vdW-DF2 predicts that a (110)-oriented surface of Ni4Zn intermetallic [I4/m, No. 87] (11.7 Å film) (remark: doubtful: it includes the strain energy of another functional's geometry) has a surface energy of 2.00 J/m2.

DFT (r2SCAN) gives a neutral C interstitial defect in TiMo6Al intermetallic [C2/m, No. 12] (24-atom cell) a density of states within about 0.4 eV of the Fermi energy of 0.618 states/eV per atom.

hybrid DFT (HSE06) gives a sheet of Ge2ZrF8 [C2/m] (1 layer) a theoretical energy band gap of 5.98 eV.

DFT (PBEsol) predicts that BaRu2AsP [I4mm] has a density of states within about 0.4 eV of the Fermi energy of 0.377 states/eV per atom.

AFQMC predicts that ordered Si0.5Ge0.5C [P-4m2, No. 115] has a cohesive energy of 5.958 eV atom⁻¹.

r2SCAN+D4 gives a (001)-oriented surface of Sr8Ag intermetallic [I4/mmm, No. 139] (8.8 Å film) a surface energy of 0.38 J/m2.

DFT (r2SCAN) gives the (11-20) surface of LaIrNi2 [R3m] (6.3 Å film) a mean nearest-neighbour distance of 2.451 Å, an extent of the slab's atomic coordinates along the surface normal of 4.454 Å and a shortest nearest-neighbor distance of 2.375 Å.

PET-OMat-S (machine-learned potential) predicts that a Cd atom occupying a Bi lattice site in RhPdBi4 intermetallic [P4/mmm, No. 123] (1 in 16) has a substitutional energy of 0.25 eV.

DFT (PBEsol) predicts that a (010)-oriented surface of lanthanum aluminum oxide LaAlO3 [C2/c, No. 15] (9.8 Å film) has an ionization potential of 5.38 eV.

MACE-MPA-0 (machine-learned potential) predicts that the hafnium zirconium manganese germanide HfZrMn3Ge4 [Fmm2, No. 42] has a formation energy per atom of -0.38 eV atom⁻¹.

DFT (PBEsol) predicts that a Ga atom occupying an Al lattice site (site 2 of 2) in TaCo4Al3 intermetallic [I4/mmm, No. 139] (1 in 12) has a substitutional energy of 0.47 eV.

r2SCAN+D3(BJ)-ATM predicts that the (10-10) surface of RhZn2Al6 [P-62m] (6.1 Å film) has a vacuum work function of 4.51 eV.

DFT (PBEsol) predicts that a (001)-oriented surface of niobium cobalt silicide NbCoSi [P4/nmm, No. 129] (6.2 Å film) has a vacuum work function of 3.59 eV.

DFT (r2SCAN) gives a Cl atom occupying an As lattice site in chalcopyrite ZnGeAs2 [I-42d, No. 122] (1 in 16) a lattice parameter a of 5.701 Å, a c of 11.29 Å, a ⟨d⟩ from the doped site to its 4 NNs of 2.660 Å and a relative change in mean atomic volume of 1.739 %.

hybrid DFT (HSE06) gives a (010)-oriented surface of Ta2Ni5 intermetallic [Ibam, No. 72] (10.9 Å film) (remark: doubtful: it includes the strain energy of another functional's geometry) a surface energy of 2.44 J/m2.

GAM gives a (100)-oriented surface of In2Sn5 intermetallic [Immm, No. 71] (8.5 Å film) a vacuum work function of 3.80 eV.

DFT (r2SCAN) gives SrPd2Bi intermetallic [Pmmn, No. 59] a theoretical energy band gap of 0.00 eV.

Measurements on SrTiO3 (I4/mcm) find a band gap of 3.26 eV (perovskite, single crystal, 3 K, optical absorption). hybrid DFT (HSE06) predicts that tetragonal SrTiO3 [I4/mcm, No. 140] has a theoretical largest E_g near the Fermi energy of 3.323 eV and a theoretical energy separation between the highest filled and lowest empty states of 3.323 eV.

r2SCAN+D3(BJ) predicts that a free-standing 2D crystal of InSb3S6 [Cmc21, No. 36] (1 layer) has a formation energy per atom of -0.31 eV atom⁻¹.

DFT (PBEsol) gives Cs2PbCl2At2 [I4/mmm, No. 139] a m_e* of 0.31 m_0.

DFT (LDA) gives a Cd atom occupying a Cu lattice site in calcium copper arsenide CaCuAs [P31m, No. 157] (1 in 9) (remark: doubtful: it includes the strain energy of another functional's geometry) a substitutional energy of 0.63 eV.

DFT (r2SCAN) gives a neutral Pd vacancy (next to 2 Au and 10 Pd) in Pd8Au intermetallic [I4/mmm, No. 139] (27-atom cell, Au-rich) an E_form of 1.19 eV.

DFT (r2SCAN) gives a (110)-oriented Y2SbTe surface [P4/mmm, No. 123] (12.2 Å film) (remark: doubtful) a density of states within about 0.2 eV of the Fermi energy of 0.330 states/eV per atom.

DFT (r2SCAN) gives the sodium barium ruthenium oxide NaBa3Ru2O9 [P-3m1, No. 164] a lattice parameter a of 5.743 Å and a c of 7.103 Å.

PET-MAD-S 1.6 (machine-learned potential) gives a neutral Si vacancy (site 7 of 8) in SnSi8C [Cm, No. 8] (30-atom cell, from the pure elements) an E_form of 1.18 eV.

MACE-MPA-0 (machine-learned potential) predicts that Sc2ZrIn intermetallic [I4/mmm, No. 139] has a softest optical mode frequency at q = 0 (negative if unstable) of 102.8 cm-1.

DFT (LDA) predicts that the (10-10) surface of Mn2Ge [P63/mmc] (10.7 Å film) has a net magnetic moment μ of 1.73 μB/atom.

hybrid DFT (HSE06) predicts that a neutral Al vacancy (4-fold site) in barium gold aluminum silicide Ba2Au2Al6Si3 [I4mm, No. 107] (26-atom cell, from the pure elements) (remark: doubtful: it includes the strain energy of another functional's geometry) has an E_form of 0.43 eV.

WC predicts that Zr2Ir2CoNiAl2 [P-4m2, No. 115] has a cell volume per atom of 14.9 Å3/atom.

hybrid DFT (HSE06) predicts that a (100)-oriented InPS2Se2 surface [C2, No. 5] (5.9 Å film) has a theoretical energy band gap of 1.90 eV.

optB88-vdW predicts that a neutral H interstitial defect in RhPt2 intermetallic [I4/mmm, No. 139] (27-atom cell) has a density of states within about 0.4 eV of the Fermi energy of 1.539 states/eV per atom.

r2SCAN+rVV10 predicts that W substituting for Nb in 2H-NbS2 [P63/mmc] (1 in 8) (remark: doubtful: it includes the strain energy of another functional's geometry) has a substitutional energy of 0.94 eV.